## LiSi2O4(OH) (C2/m, monoclinic)
diffusion Monte Carlo on cohesion (with LDA's fixed nodes) results
cohesive energy by diffusion Monte Carlo: 5.58 eV per atom

## Pd4AgTe (P21/m, monoclinic)
the RPA on formation and cohesion (on r2SCAN's orbitals) results
cohesive energy by the RPA: 3.42 eV per atom
formation energy by the RPA: -0.209 eV per atom

## HfNbInC (P63mc)
DFT-r2SCAN results
magnetic moment: 0.00 μB/atom

## K2Fe5Se5 (I4/m, tetragonal)
DFT-r2SCAN results
remark: the magnetic order is undecided
largest atomic moment: 3.10 μB
magnetisation: 0.00 T

## CdAlSbTe (R3m)
DFT-r2SCAN results
bulk modulus: 39 GPa

## EuIr2Si2 (I4/mmm), (001) surface
DFT-r2SCAN results
work function: 2.39 eV

## scheelite-type yttrium vanadate
DFT-r2SCAN results
formation energy: -3.27 eV/atom

## CaV3O6 (C2, monoclinic), double counting: fixed, bands: r2scan, kelvin: 600
r2SCAN+DMFT at 600 K with a fixed double counting results
magnetic ions' share of the states at the poorer edge of the gap by DMFT, taken as 0 if there is no gap or a wide band sets it: 0.00 %

## BaLu2O4 (Pnma, orthorhombic)
r2SCAN+rVV10 results
density: 8.92 g/cm³
energy above competing phases: -9 meV/atom
cohesive energy: 6.91 eV/atom

## MnCoAs (Pnma, orthorhombic)
DFT-r2SCAN results
magnetic moment: 1.03 μB/atom

## YTaSi (P4/nmm, tetragonal)
DFT-r2SCAN results
largest atomic moment: 0.22 μB
magnetisation: 0.12 T
size of the spin polarisation at Fermi level: 23 %
lead of parallel spins over the best other order: 10 meV per magnetic atom

## β-ZrSi (Cmcm)
DFT-r2SCAN results
bulk modulus: 150 GPa

## Fe4Co (I4/mmm)
PBEsol+DMFT at 600 K with a fixed double counting results
magnetic ions' share of the states at the poorer edge of the gap by DMFT, taken as 0 if there is no gap or a wide band sets it: 0.00 %
mean lasting moment of the Fe atoms by DMFT: 1.98 μB

## YAlTeO6 (P-31c)
DFT-r2SCAN results
shear modulus: 86 GPa
Young's modulus: 220 GPa

## antifluorite disilver telluride (Fm-3m, cubic)
derived from r2SCAN and from the RPA on formation and cohesion (on r2SCAN's orbitals) results
excess of the RPA's formation energy over the functional's: 0.021 eV per atom

## Na4Sr2SiP4 (Cc, monoclinic)
DFT-r2SCAN results
volume: 24.6 Å³/atom

## Nb2Ni3Ge (P63/mmc, hexagonal)
DFT-r2SCAN results
volume: 13.3 Å³/atom

## ordered Mg0.25Cd0.25Zn0.5Te (I-42m, tetragonal), (102) slab
r2SCAN+rVV10 results
surface energy: 0.42 J/m2

## Ag3Ni4ScO12 (Im-3, cubic)
DFT-r2SCAN results
volume: 9.7 Å³/atom

## MgTiVO4 (Imma, orthorhombic)
r2SCAN+U results
magnetic moment: 0.43 μB/atom

## Ca6NbO8 (Fm-3m, cubic)
DFT-r2SCAN results
density: 3.58 g/cm³
energy above competing phases: 53 meV/atom
cohesive energy: 5.92 eV/atom

## B4 zinc monoxide
r2SCAN+rVV10 results
volume: 11.7 Å³/atom
observed: volume 11.90 Å³/atom (293 K, diffraction)

## SrCu2O2 (I41/amd, tetragonal)
r2SCANh results
magnetic moment: 0.00 μB/atom

## VNiSi (Pnma, orthorhombic)
DFT-r2SCAN results
magnetic moment: 0.00 μB/atom